Calculated properties

At the DFT-PBEsol level, Cu2ZnSiO4 (C2/m) shows a V/N of 10 Å^3/atom. At the PET-MAD-S 1.6 (machine-learned potential) level, GeSe2 (P41212) shows a V/N of 28 Å^3/atom. At the BEEF-vdW level, BiSbSeTe2 (P2/m) shows a V/N of 34 Å^3/atom. According to DFT-r2SCAN, BaMg4O5 (#12) has a V/N of 12 Å^3/atom. At the PET-OMat-S (machine-learned potential) level, NaSbO2 (#15) shows a V/N of 16 Å^3/atom. According to DFT (LDA), ordered In0.25Ga0.75As (#6) has a V/N of 23 Å^3/atom. At the DFT (LDA) level, ordered In0.6Al0.4N (#119) shows a V/N of 13 Å^3/atom. At the PET-OMAD-S+D3(BJ) (machine-learned potential) level, In4NPAs2 (#82) shows a V/N of 23 Å^3/atom. According to DFT-PBEsol, Fe3GaGe2 (#65) has a V/N of 14 Å^3/atom. At the optB88-vdW level, WTiS2Se2 (#187) shows a V/N of 20 Å^3/atom. According to DFT-r2SCAN, infinite-layer CaCuO2 (uniaxial strain ε = +2% along [100]) has a V/N of 12 Å^3/atom. According to DFT-r2SCAN, BaS3 (#113) (under biaxial strain of +1.5% in the (001) plane) has a V/N of 26 Å^3/atom. As measured, unstrained BaS3 (P21212) has a volume of 24.16 Å³/atom (diffraction).